Within r2SCAN meta-GGA, Bi$_{2}$Sb$_{4}$O$_{8}$Se in P$\bar{1}$ (with the lattice vectors of Bi$_{2}$Sb$_{4}$O$_{8}$S) (remark: without LO-TO splitting) is found to have a highest phonon wavenumber at q = 0 (without LO–TO splitting) of 693 cm-1.
Ba2Nb2O7 in C2/m (+3% uniaxial strain along [010]) was studied in r2SCAN meta-GGA (remark: without LO-TO splitting), where its highest phonon wavenumber at q = 0 (without LO–TO splitting) equals 891 cm-1.
tetragonal CsMg4PAs2 in P4/mmm (at 3 gigapascals) was studied in MACE-MPA-0 (machine-learned potential) (remark: without LO-TO splitting), where its highest phonon wavenumber at q = 0 (without LO–TO splitting) equals 306 cm-1.
AgF3 in P6322 (on the lattice of CuF3) was studied in MACE-MPA-0 (machine-learned potential) (remark: without LO-TO splitting), where its highest phonon wavenumber at q = 0 (without LO–TO splitting) equals 511 cm-1.
ordered Si$_{0.5}$Ge$_{0.5}$ in Imm2 (-2.4% equibiaxial strain in (001), other strain components zero) was studied in DFT (PBEsol) (remark: without LO-TO splitting), where its highest phonon wavenumber at q = 0 (without LO–TO splitting) equals 490 cm-1. In the lab, Si0.5Ge0.5 (diamond-type random alloy, Fd-3m) shows a highest zone-centre phonon of 490 cm⁻¹ (film, 300 K, Raman scattering).
Within DFT (PBEsol), BiTaO4 in I41/a (remark: without LO-TO splitting) is found to have a highest phonon wavenumber at q = 0 (without LO–TO splitting) of 790 cm-1.
InGaS2 in R3m (+0.5% uniaxial strain along [0001]) was studied in r2SCAN+D3(BJ) (remark: without LO-TO splitting), where its highest phonon wavenumber at q = 0 (without LO–TO splitting) equals 340 cm-1.
Pt$_{4}$S$_{3}$Se$_{3}$Te$_{2}$ in P3m1 (with the lattice vectors of Hf$_{4}$S$_{3}$Se$_{3}$Te$_{2}$) was studied in rVV10 (remark: without LO-TO splitting), where its highest phonon wavenumber at q = 0 (without LO–TO splitting) equals 286 cm-1.
ordered Hg$_{0.2}$Zn$_{0.8}$Te in R3m was studied in PET-OMat-S (machine-learned potential) (remark: without LO-TO splitting), where its highest phonon wavenumber at q = 0 (without LO–TO splitting) equals 184 cm-1.
AuTi$_{2}$H$_{2}$ in I4/mmm was studied in DFT (PBEsol) (remark: without LO-TO splitting), where its highest phonon wavenumber at q = 0 (without LO–TO splitting) equals 1304 cm-1.
Within DFT (PBEsol), CuRh$_{2}$Ta in Pmmm (remark: without LO-TO splitting) is found to have a highest phonon wavenumber at q = 0 (without LO–TO splitting) of 234 cm-1.
Within DFT (PBEsol), Sc$_{2}$B in R$\bar{3}$m (with the lattice vectors of Y$_{2}$B) (remark: without LO-TO splitting) is found to have a highest phonon wavenumber at q = 0 (without LO–TO splitting) of 468 cm-1.
Within PET-MAD-S 1.6+D3(BJ) (machine-learned potential), ZnBa$_{2}$SeO$_{6}$ in Fm$\bar{3}$m (+2.4% isotropic strain within the (001) plane) (remark: without LO-TO splitting) is found to have a highest phonon wavenumber at q = 0 (without LO–TO splitting) of 637 cm-1.
BiSBr in P21/m was studied in rVV10 (remark: without LO-TO splitting), where its highest phonon wavenumber at q = 0 (without LO–TO splitting) equals 245 cm-1. In experiments on BiSBr (Pnma), the highest zone-centre phonon is 287 cm⁻¹ (at room temperature, by Raman spectroscopy, on crystals).
Cu3Au-type Pt$_{3}$Hf was studied in SevenNet-0 (machine-learned potential) (remark: without LO-TO splitting), where its highest phonon wavenumber at q = 0 (without LO–TO splitting) equals 120 cm-1.
Within PET-MAD-S 1.6 (machine-learned potential), MAX-phase niobium gallium carbide (+2.4% isotropic strain within the (11$\bar{2}$0) plane) (remark: without LO-TO splitting) is found to have a highest phonon wavenumber at q = 0 (without LO–TO splitting) of 605 cm-1.